First-principles data

Within DFT-PBEsol, the (11-20) surface plane of rhombohedral Mg1 O2 Zn1 (space group R3m) (8.1 Å thick film) is found to have a surface formation energy of 1.24 J/m2. Within SevenNet-0 (machine-learned potential), a sheet of SiC (space group P-6m2) (1 layer) (remark: doubtful: it includes the strain energy of another functional's geometry) is found to have an E_form of 0.59 eV atom⁻¹. In the lab, O3 Pd1 Se1 (P21/m) shows a volume of 15.14 Å³/atom (193 K, diffraction). Within rev-vdW-DF2, monoclinic O3 Pd1 Se1 (space group P2_1/m) is found to have a volume per atom of 15.1 Å3/atom. A two-dimensional structure of trigonal S1 Te1 W1 (space group P-3m1) (layer number N = 1) was studied in PW91 (remark: doubtful), where its E_vac − E_VBM equals 4.35 eV. Within WC, triclinic Ge1 O8 Si2 Sn1 (space group P-1) is found to have a harmonic mean of the directional hole effective masses of 1.317 m₀. monoclinic Bi1 Ge4 Sb3 Te10 (space group Pm) was studied in DFT (r2SCAN) (remark: doubtful: the k-mesh, or the interpolation on it, may be too coarse), where its mean nearest-neighbour (NN) distance of antimony for a coordination number of 6 equals 3.100 Å and its mean nearest-neighbour (NN) distance of bismuth for a coordination number of 6 equals 3.170 Å. A substitutional P impurity at the Se site in trigonal Hf1 S1 Se1 (space group P3m1) (1-in-9 replacement) was studied in r2SCAN+D3(BJ) (remark: doubtful), where its net spin magnetisation per cell equals 0.480 μB and its highest spin magnetic moment among all atomic sites equals 0.078 μB. Within DFT (r2SCAN), a substitutional Ag impurity at the Si site (site 1 of 2) in coesite (SiO2) (1-in-8 replacement) is found to have a unit-cell parameter a of 7.176 Å, a lattice constant b of 12.35 Å, a c of 7.145 Å, a mean dopant–neighbour distance over the 4 closest atoms of 2.028 Å and a change in average atomic volume of 0.538 %. Within DFT-PBEsol, tetragonal Ag4 Ba1 O4 Sr1 (space group I-4m2) is found to have a volume per atom of 17.3 Å3/atom. Within DFT-PBEsol, the (110) surface of NaBi (space group P4/mmm) (7.2 Å film) is found to have a density of states within about 0.2 eV of the Fermi energy of 0.897 states/eV per atom. A neutral vacant B site in cubic B6 Y1 (space group Pm-3m) (calculated in a cell of 28 atoms) was studied in DFT-PBE, where its density of states within about 0.4 eV of the Fermi energy equals 0.152 states/eV per atom. In the lab, Ga1 Se1 (phase not stated) shows a formation enthalpy of -145 kJ/mol (single crystal, 298.15 K, combustion and synthesis calorimetry). Within PW91, hexagonal Ga1 Se1 (space group P6_3/mmc) is found to have an E_form of -0.38 eV atom⁻¹. Within DFT-PBEsol, a neutral O vacancy (site 2 of 2) in WO3 (space group P4/mmm) (under -0.5% of biaxial strain in the (001) plane, 32-atom cell) is found to have a mean outward relaxation of the nearest neighbours around the defect of 0.156 Å and a largest displacement of a host atom of 0.169 Å. Within DFT (r2SCAN), a two-dimensional structure of 3R-WS2 (space group R3m) (layer number N = 1) is found to have an EA of 3.84 eV. A neutral Ga-on-S antisite in beta-GaS (space group P63/mmc) (under +0.8% of biaxial strain in the (0001) plane, 32-atom cell) was studied in PBE+D3(BJ) (remark: doubtful: the moment doesn't fit the electron count, so bands are partly filled on this k-mesh), where its net spin magnetisation per cell equals 0.556 μB and its highest spin magnetic moment among all atomic sites equals 0.082 μB. Neutral Sn on the Se site (next to 3 Sn) in trigonal S2 Se2 Sn1 Zr1 (space group P3m1) (calculated in a cell of 24 atoms) was studied in DFT (LDA), where its computed gap between the highest occupied and lowest unoccupied levels equals 0.000 eV. Within PW91, a (0001) slab of Te (≈12 Å thick, Te → S substitution at the outermost Te sites) (remark: doubtful) is found to have an E_vac − EF of 6.24 eV. rhombohedral Al2 Ga3 P5 (space group R3m) was studied in DFT-PBE, where its computed E_gap equals 1.63 eV. ThSc3 (space group Pm-3m) was studied in DFT-PBEsol, where its elastic Debye temperature θD equals 259.1 K. Ba-122 (BaFe2As2) was studied in DFT-PBEsol, where its density of states within about 0.2 eV of the Fermi energy equals 0.663 states/eV per atom. rhombohedral C2 Si1 W1 (space group R3m) was studied in DFT-PBE, where its density of states within about 0.4 eV of the Fermi energy equals 0.398 states/eV per atom. Within DFT-PBE, the (11-20) surface plane of trigonal Al1 Ga1 N2 (space group P3m1) (4.8 Å thick film) is found to have an E_vac − E_VBM of 5.44 eV. Sb4AsPS4 (space group Cm) was studied in DFT-PBEsol, where its E_form equals -0.18 eV atom⁻¹. Within PET-OMat-S (machine-learned potential), the (0 1 0) surface plane of orthorhombic Ge1 Si5 W3 (space group Fmm2) (13.8 Å thick film) is found to have a surface formation energy of 2.05 J/m2.